MnHf3O (space group Pm-3m, No. 221)
functional: revTPSS
volume: 16 Å³ per atom

AgScBaS2Te (space group Cmcm, No. 63)
functional: PBEsol
volume: 26 Å³ per atom

Ba3In2O6 (space group I4/mmm)
functional: HSE06
volume: 17 Å³ per atom
expt.: volume = 17.33 Å³/atom (diffraction)

D022 Al3Ta
functional: OFR2
volume: 16 Å³ per atom
expt.: volume = 15.75 Å³/atom (293 K, diffraction)

Hg3BeTeS3 (space group R3m, No. 160), uniaxial strain ∥ [1-100]: -2.4%
functional: mBEEF
volume: 25 Å³ per atom

NiPtNb2 (space group P4/mmm, No. 123)
functional: rSCAN
volume: 15 Å³ per atom

ZrMg2O4 (space group C2/m, No. 12)
functional: HSE06
volume: 13 Å³ per atom

CoZnTi4N2 (space group Amm2, No. 38), ε_biax = -1.2% in the (010) plane
functional: HISS
volume: 12 Å³ per atom